First-principles data

Task: estimate the LDA+U result for Pb3HfTi2O9 [P4mm].
Answer: hole effective mass (harmonic mean over directions) 0.480 m_e

Task: estimate the rigid-ion Morse (force field) result for BST50 (BaSrTi2O6) [P4/mmm] (uniaxial strain ε = -0.75% along [001]).
Answer: E_strain 0.341 meV/atom and stress along the uniaxial loading direction (positive for tension) -1.160 GPa

Task: estimate the PBE+D3(BJ) result for Bi2Sb4SeTe8 [Cm] ((100) in-plane biaxial strain of +1.5%).
Answer: E_strain 2.274 meV/atom and mean in-plane stress σ∥ (positive = tensile) 0.757 GPa

Q: What does r2SCAN meta-GGA give for w-boron nitride ((10-10) in-plane biaxial strain of -3%)?
A: The E_strain is 38.47 meV/atom and the mean in-plane stress σ∥ (positive = tensile) is -36.08 GPa.

Task: estimate the MACE-MPA-0 (machine-learned potential) result for V3Co2NiSi3 [P3m1] (uniaxial strain ε = +0.8% along [1-100]).
Answer: E_strain 0.342 meV/atom and stress along the uniaxial loading direction (positive for tension) 0.999 GPa

Q: What does DFT (PBEsol) give for Cu2InGaO4 [P-3m1]?
A: The theoretical minimum direct band gap is 0.808 eV.

Task: estimate the DFT (PBEsol) result for AlGa2As3 [P3m1] (remark: without LO-TO splitting).
Answer: highest Γ-point phonon frequency 363 cm-1

Q: What does DFT (PBE) give for AgCu2Co2 [R3m] (on the lattice of AgCu2Al2)?
A: The net magnetization is 0.69 μB per atom.

Task: estimate the DFT (PBEsol) result for CrTa2CN2 [Imm2].
Answer: net magnetization 0.22 μB per atom

Q: What does DFT (PBE) give for MgB2TiO6 [R-3] (-1.6% biaxial strain in the (11-20) plane)?
A: The average volume per atom is 9.2 Å^3/atom.

Q: What does DFT (PBEsol) give for yttrium fluoride (YF3) [Pm-3m]?
A: The CBM effective mass is 0.66 m_e.

Q: What does GLLB-SC give for AlB3N4 [Imm2] (pressurized to 4.5 GPa)?
A: The theoretical band gap is 5.52 eV.

Task: estimate the rVV10 result for gallium nitride (GaN) [P63/mmc].
Answer: average volume per atom 16.0 Å^3/atom
When GaN (P63mc) is measured, the volume is 11.52 Å³/atom (diffraction).

Q: What does DFT-LDA give for Sc3BSn [Pm-3m] (uniaxial strain ε = +1% along [111])?
A: The average volume per atom is 18.9 Å^3/atom.
In the lab, unstrained Sc3BSn (Pm-3m) shows a volume of 19.10 Å³/atom (diffraction).

Task: estimate the HSE06 hybrid DFT result for a sheet of Sb2SeTe2.
Answer: theoretical minimum direct band gap 1.160 eV

Q: What does rigid-ion Morse (force field) give for magnesium oxide (MgO) (uniaxial strain ε = -1.6% along [111])?
A: The E_strain is 1.980 meV/atom and the stress along the uniaxial loading direction (positive for tension) is -4.115 GPa.

Task: estimate the PBE+D3(BJ) result for Al4Te2SeS [P3m1] (-1.6% biaxial strain in the (0001) plane).
Answer: theoretical band gap 0.71 eV

Task: estimate the DFT-LDA result for PbSnBi2 [R3m] (pressurized to 2 GPa).
Answer: average volume per atom 29.9 Å^3/atom

Q: What does DFT (PBEsol) give for zirconium silicate (ZrSiO4) [P-4m2]?
A: The formation energy from the elements is -2.70 eV atom⁻¹.
In the lab, ZrSiO4 (phase not stated) shows a formation enthalpy of -2036 kJ/mol (298 K).

Q: What does DFT (PBE) give for Sr2Fe2OS2F2 [I4/mmm]?
A: The a-axis lattice constant is 4.031 Å, the c-axis lattice parameter is 18.26 Å, the volumetric mass density is 4.534 g/cc, the mean NN distance is 2.361 Å, the minimum first-shell distance around F is 2.490 Å and the maximum first-shell F–neighbour separation r_max is 2.490 Å.
In experiments on Sr2Fe2OS2F2 (I4/mmm), a = 4.04, c = 17.998 Å (293 K, X-ray diffraction).

Task: estimate the MACE-MPA-0 (machine-learned potential) result for InAlS3 [R-3c].
Answer: elastic constant C44 24.02 GPa, Poisson's ratio νH in the Hill approximation 0.356, longitudinal acoustic velocity (polycrystalline average) 5.183 km/s, polycrystalline transverse sound velocity 2.453 km/s and Debye temperature from elastic constants 304.3 K

Task: estimate the DFT (PBEsol) result for ThPt2Si2 [P4/nmm].
Answer: theoretical band gap 0.00 eV

Q: What does AM05 give for BaSrLaRuO6 [R3] ((0001) in-plane biaxial strain of -3%)?
A: The net magnetization is 0.30 μB per atom.

Task: estimate the MACE-MPA-0 (machine-learned potential) result for RuWCN [Pmm2].
Answer: lowest optical phonon frequency at Γ (imaginary shown as negative) 33.60 cm-1

Q: What does DFT (PBE) give for AgCuAl [P3m1] (uniaxial strain ε = +1.2% along [0001])?
A: The electronic density of states near the Fermi level (within about 0.2 eV) is 0.305 states/eV per atom and the mean Fermi velocity ⟨vF⟩ is 9.289 10⁵ m/s.

Task: estimate the PBE+D3 result for AgI [Fm-3m].
Answer: Poisson's ratio νH in the Hill approximation 0.356, longitudinal acoustic velocity (polycrystalline average) 2.819 km/s, polycrystalline transverse sound velocity 1.333 km/s and Debye temperature from elastic constants 146.0 K
Experimentally, AgI (B3, F-43m) has a longitudinal speed of sound of 2.28 km/s (polycrystal). Experimentally, AgI (phase not stated) has a transverse speed of sound of 0.88 km/s (298 K) and a Debye temperature of 134 K. Experimentally, AgI (wurtzite, P63mc) has a Poisson's ratio of 0.413 (298 K, Hill average of measured single-crystal constants, ultrasonic pulse).

Q: What does rev-vdW-DF2 give for zinc selenide (ZnSe)?
A: The hole effective mass (harmonic mean over directions) is 0.211 m_e.
When it is measured, the hole mass is 0.6 m_e (density-of-states).

Q: What does DFT (PBEsol) give for NbW2CN2 [P3m1]?
A: The theoretical band gap is 0.00 eV.

Q: What does GLLB-SC give for GaAl3O6 [R3] (-3% uniaxial strain along [0001])?
A: The theoretical minimum direct band gap is 7.176 eV.
Measurements on GaAl3O6 (alloy, R-3c) find a band gap of 7.88 eV (film, XPS energy-loss onset).

Task: estimate the DFT (PBE) result for FePtNi6 [P4/mmm] (uniaxial ε_[001] = +1.5%, ε⊥ = 0).
Answer: net magnetization 0.86 μB per atom

Task: estimate the MACE-MPA-0 (machine-learned potential) result for Ti2GeSi3 [C222] (uniaxial strain ε = +2.4% along [001]).
Answer: E_strain 6.281 meV/atom and stress along the uniaxial loading direction (positive for tension) 5.740 GPa

Task: estimate the MACE-MPA-0 (machine-learned potential) result for MnFe4Co3 [Cmm2] (-0.75% biaxial strain in the (001) plane).
Answer: average volume per atom 11.4 Å^3/atom